Computed values

With rVV10, we obtain for a free-standing 2D crystal of HfTaS2Se2 (space group C2/m, #12) (1L) (remark: doubtful) an E_vac − EF of 5.11 eV.
With HSE06, we obtain for the Ni3InAl2 (101) surface (space group P4/mmm, #123) (thickness t = 11.1 Å) a calculated bandgap energy of 0.00 eV.
With HSEsol, we obtain for the Ti7Ni3 (10-10) surface (space group P6_3mc, #186) (thickness t = 13.5 Å) (remark: doubtful: it includes the strain energy of another functional's geometry) a specific surface energy of 2.09 J/m^2.
With rVV10, we obtain for a free-standing 2D crystal of HfTi2VSe8 (space group P2/m, #10) (1L) a net magnetization of 0.10 μ_B/atom.
Calculations on BaSrGe3 (space group Cmcm) with PBEsol yield a mean atomic volume of 27.5 Å^3/atom.
With HSE06, we obtain for a (10-10) film of Li3YAs2 (about 11 Å thick (on the ordered crystal's own axes)) a conduction band minimum below the vacuum level of 3.49 eV.
With PBEsol, we obtain for the P(Se) defect (site 2 of 4) in Ge8S3Se4Te (space group Cm, #8) (1-in-12 replacement) a lattice constant a of 6.704 angstrom, a cell length b of 3.869 angstrom, a unit cell dimension c of 26.05 angstrom, a doped-site bond distance d_avg, averaged over the 6 nearest neighbours of 2.616 angstrom and a volume change per atom of -1.590 %.
With LDA, we obtain for the (010) surface of TcP3 (space group Pnma) (6.1 Å film) a calculated bandgap energy of 0.00 eV.
Calculations on rock-salt AlAs (space group Fm-3m) with LDA yield a mean atomic volume of 17.8 Å^3/atom. Experimentally, AlAs (F-43m) has a volume of 22.67 Å³/atom (diffraction).
With MS2, we obtain for InAl5P3As3 (space group P3m1) a density of states within about 0.4 eV of the Fermi energy of 0.207 states/eV per atom.
Calculations on V5CrPd2 (space group P-4m2, #115) with r²SCAN (remark: doubtful: the cells may be in different spin or electronic states, so their differences needn't come from the stated change) yield a mean atomic volume of 13.8 Å^3/atom.
Calculations on Co6AlAgCu6 (space group Pm, #6) with MACE-MPA-0 (machine-learned potential) yield a bulk modulus of 145 GPa.
With HSE06, we obtain for Fe substituting for Pt in YPt2Cu (space group P4/mmm) (1 in 16) (remark: doubtful: the cell isn't fully relaxed) a density of states within about 0.4 eV of the Fermi energy of 0.160 states/eV per atom, a spin polarization near EF of -6.23 %, a net μ_spin per cell of 2.213 μB and a largest local magnetic moment (spin contribution) of 3.090 μB.
Calculations on Pt substituting for Ir in V2MoIr (space group Fm-3m) (1 in 8) with r²SCAN yield a substitutional energy of 0.42 eV.
Calculations on a free-standing 2D crystal of Hf2ZrSe6 (space group C2/m, #12) (2-layer) with HSE06@PBE yield a calculated smallest valence-to-conduction band gap at the same k-point of 1.488 eV.
Calculations on the In(Ga) defect in YRhGa (space group Pnma, #62) (1-in-8 replacement) with r²SCAN+SOC (remark: doubtful: it includes the strain energy of another functional's geometry) yield a substitutional energy of 0.45 eV.
With PBEsol, we obtain for the Ta(W) defect in WCo5 (space group P-62m, #189) (1-in-6 replacement) a lattice constant a of 4.362 angstrom, a unit cell dimension c of 3.991 angstrom, a doped-site bond distance d_avg, averaged over the 12 nearest neighbours of 2.539 angstrom and a volume change per atom of 0.468 %.
With HSE06, we obtain for Sb substituting for Nb in LiNbO2 (space group P63/mmc) (1 in 8) (remark: doubtful: it includes the strain energy of another functional's geometry) a substitutional energy of 7.01 eV.
With PBEsol, we obtain for a thin (010)-oriented layer of Nb3Mo2Ru (roughly 14 Å in thickness, a {110} face of the cubic parent, outermost ruthenium substituted with cobalt) a net magnetization of 0.02 μ_B/atom.
With r²SCAN, we obtain for the LaO2 (010) surface (space group C2/m, #12) (thickness t = 6.1 Å) a VBM depth below vacuum of 3.61 eV.
With r²SCAN, we obtain for BaSr3Rh4Co4Sn8 (space group I4mm, #107) a mean atomic volume of 21.4 Å^3/atom.
With HSE06, we obtain for the V(Cs)^0 defect in Cs2NbBr2I4 (space group I4/mmm, #139) (calculated in a cell of 36 atoms) a density of states within about 0.4 eV of the Fermi energy of 0.358 states/eV per atom.
With N12, we obtain for Fe8Al2Si (space group C2/m, #12) a net magnetization of 0.98 μ_B/atom.
Calculations on tetragonal diruthenium trisilicide with WC (remark: doubtful: it includes the strain energy of another functional's geometry) yield an E_form of -0.63 eV/atom.
Calculations on CoNiAl6 (space group R3m, #160) with EAM (force field) (remark: without LO-TO splitting) yield a highest-frequency Γ mode without LO–TO splitting of 302 cm⁻¹.
Calculations on the (11-20) surface of TaVCrC2 (space group R3m) (5.9 Å film) with HISS yield a calculated bandgap energy of 0.00 eV.
With r²SCAN+D3(BJ), we obtain for the V(Ta)^0 defect (8-fold site) in MgTiTa2O8 (space group C2, #5) (calculated in a cell of 48 atoms) a net μ_spin per cell of 5 μB and a largest local magnetic moment (spin contribution) of 0.733 μB.
With PET-OMat-S (machine-learned potential), we obtain for VNi4Ga (space group P-1, #2) a GH of 64.18 GPa, a Young's modulus (Voigt–Reuss–Hill average) of 172.2 GPa, a Poisson's ratio (Voigt–Reuss–Hill average) of 0.341, a longitudinal wave speed cL in a polycrystal of 5.604 km s⁻¹, an isotropic aggregate VS of 2.752 km s⁻¹ and a θD^el of 406.3 K.
Calculations on Y21Se12Cl2 (space group P-1, #2) (pair arrangement: intermediate) with SevenNet-l3i5 (machine-learned potential) yield a pair binding energy (negative = bound) of -0.015 eV.
With HSE06, we obtain for the V(Rh)^0 defect (site 1 of 3) in La2Rh4AgAs3 (space group P-4m2, #115) (30-atom cell, chemical potentials of the pure elements) (remark: doubtful: it includes the strain energy of another functional's geometry) a defect formation energy of 1.73 eV.
With r²SCAN-L, we obtain for Ru3Ir (space group Pmmn, #59) a density of states within about 0.2 eV of the Fermi energy of 0.872 states/eV per atom.
Calculations on the Mg(Cd) defect in cadmium tin diphosphide chalcopyrite (1-in-8 replacement) with HSE06 yield a lattice constant a of 5.932 angstrom, a unit cell dimension c of 11.56 angstrom, a doped-site bond distance d_avg, averaged over the 4 nearest neighbours of 2.549 angstrom and a volume change per atom of -0.289 %.